Benchmark for C4H3KN2O2S (P2/c)

Volume. Calculations give 11.63 Å³/atom with r²SCAN+rVV10. In the lab it is 12.06 Å³/atom (296 K, diffraction).